Compound & Symmetry & System & Method & Remark & Result & observed \\
\hline
Na$_4$MgTe$_2$Cl$_2$ & I4/mmm & (100) face, film thickness 5.9 Å & HSEsol & - & ionization potential 5.3 eV & - \\
beta-AlGaO3 & C2/m & (100) surface, 17.7 Å film & DFT (PBEsol) & - & CBM depth below vacuum 3.9 eV & - \\
ordered Bi$_2$S$_{0.5}$Se$_{2.5}$ & - & freestanding sheet & PBE+D3 & doubtful & CBM depth below vacuum 5.0 eV & - \\
Zr$_2$SSe$_2$Te & P3m1 & Ta$_{\mathrm{Zr}}$ (6-fold site), substitution level 1/8 & rVV10 & - & energy of substitution 1.7 eV & - \\
MoSn$_2$ & P6$_2$22 & (0001) face, film thickness 7.4 Å & DFT-LDA & - & average nearest-neighbour interatomic distance 2.774 Å; distance between the top and bottom atomic planes of the slab 5.144 Å; minimum distance between any two atoms 2.668 Å & - \\
ordered W$_{0.5}$Mo$_{0.5}$S$_2$ & C2/m & - & MACE-MPA-0+D3(BJ) (machine-learned potential) & - & atomic volume 18 Å^3/atom & - \\
TaW3S7Se & P3m1 & - & PBE+D3(BJ) & - & density of states within about 0.4 eV of the Fermi energy 0.190 states/eV per atom & - \\
δ-GaSe & P63mc & sheet, 2 layers & HSE06@PBE & - & computed min. direct gap 2.274 eV & GaSe (P63mc): band gap 3.5 eV (film, 1 layer, 77 K, scanning tunnelling spectroscopy) \\
MoNbTe4 & P-6m2 & neutral Nb vacancy, 24-atom cell, from the pure elements & DFT-LDA & doubtful: it includes the strain energy of another functional's geometry & formation enthalpy 2.6 eV & - \\
ilmenite-type manganese metastannate & - & neutral O$_{\mathrm{i}}$, 40-atom simulation cell & DFT (PBE) & - & largest displacement of a host atom 0.795 Å & - \\
ordered WS$_{1.5}$Te$_{0.5}$ & Pmn2$_1$ & freestanding sheet, 1L & PBE+D3(BJ) & - & cleavage energy E$_{cl}$ 0.6 J/m^2 & - \\
InAlO$_3$ & R3c & Ge$_{\mathrm{Al}}$, substitution level 1/8 & DFT-LDA & doubtful: it includes the strain energy of another functional's geometry & energy of substitution 5.2 eV & - \\
arsenopyrite (iron arsenide sulfide) & - & - & DFT (PBE) & doubtful & a 5.748 Å; lattice constant b 5.679 Å; c-axis lattice parameter 5.770 Å; crystal density 6.191 g cm⁻³; average nearest-neighbour interatomic distance 2.260 Å; angle between the a and c axes of the conventional cell 112.0 deg & a = 5.761, b = 5.684, c = 5.767 Å (single crystal, 298 K, single-crystal X-ray diffraction, on the paper's own axes), density 6.1 g/cm³ (arsenopyrite) \\
ordered Hf$_{0.25}$Zr$_{0.75}$O$_2$ & Amm2 & neutral V$_{\mathrm{Zr}}$ (site 2 of 2), vs. pure elements, 24 atoms/cell & DFT (PBEsol) & - & formation enthalpy 17.0 eV & - \\
rock-salt YSb & Fm-3m & neutral Sb vacancy, 32-atom cell & DFT (PBEsol) & - & density of states within about 0.4 eV of the Fermi energy 0.271 states/eV per atom & - \\
ordered AlP$_{0.75}$As$_{0.25}$ & P$\bar{4}$m2 & C$_{\mathrm{P}}$ (site 2 of 2), 1-in-12 doping, with +1.5% equibiaxial strain parallel to (001) & DFT (PBE) & - & energy of substitution 2.8 eV & - \\
HgZnSiSe$_4$ & I$\bar{4}$ & - & DFT (PBEsol) & - & computed largest gap near E$_F$ 1.073 eV; computed E$_{gap}$ (HOMO-LUMO) 1.073 eV & - \\
ZrSi2-type hafnium disilicide & - & (001) face, film thickness 5.5 Å & DFT (PBE) & - & average nearest-neighbour interatomic distance 2.538 Å; distance between the top and bottom atomic planes of the slab 3.872 Å; minimum distance between any two atoms 2.372 Å & - \\
In$_2$GaAl$_2$N$_5$ & R3m & - & HSE06@PBE & - & computed largest gap near E$_F$ 1.846 eV; computed E$_{gap}$ (HOMO-LUMO) 1.846 eV & - \\
wurtzite-derived magnesium germanium nitride & - & (100) face, film thickness 11.1 Å & DFT (PBE) & - & computed electronic band gap 1.3 eV & MgGeN2 (Pna21): band gap 4.28 eV (film, optical transmittance) \\
MgPbSSe & R3m & - & PET-OMat-S (machine-learned potential) & - & heat of formation -0.9 eV per atom & - \\
HfTi$_2$N$_3$ & P$\bar{3}$m1 & neutral V$_{\mathrm{Ti}}$, 24-atom simulation cell & DFT (PBE) & - & density of states within about 0.4 eV of the Fermi energy 0.332 states/eV per atom & - \\
WMoGeSi$_3$ & P4mm & - & DFT (PBE) & - & density of states within about 0.2 eV of the Fermi energy 0.116 states/eV per atom & - \\
VNbO4 & Imm2 & - & DFT (PBE) & - & atomic volume 18 Å^3/atom & - \\
BiRuO$_3$ & R3c & - & SevenNet-l3i5 (machine-learned potential) & - & C$_{44}$ 54.86 GPa; ν (Hill average) 0.369 & - \\
Zr$_3$NbC$_4$ & R$\bar{3}$m & - & DFT (PBE) & - & density of states within about 0.4 eV of the Fermi energy 0.244 states/eV per atom & - \\
C15 CaAl$_2$ & - & - & r2SCAN meta-GGA & - & density of states within about 0.4 eV of the Fermi energy 0.446 states/eV per atom & - \\
FeNiB$_2$ & Amm2 & (010) face, film thickness 5.6 Å & BLYP & - & density of states within about 0.2 eV of the Fermi energy 0.501 states/eV per atom; spin polarisation near the Fermi level -25.93 %; largest local magnetic moment (spin contribution) 1.785 μ_B & - \\
CaPbHfTiO6 & I-4 & - & LDA+U & - & hole effective mass (harmonic mean over directions) 1.429 m₀ & - \\
ordered Mg$_{0.5}$Cd$_{0.5}$Te & P3m1 & (11$\bar{2}$0) face, film thickness 9.2 Å & r2SCAN meta-GGA & - & CBM depth below vacuum 3.4 eV & - \\
Ag$_3$Zn & Pm$\bar{3}$m & (111) face, film thickness 9.2 Å & DFT (PBEsol) & - & computed electronic band gap 0.0 eV & - \\
InGaAlP$_3$ & P3m1 & (11$\bar{2}$0) face, film thickness 5.9 Å & MS2 & - & ionization potential 5.7 eV & - \\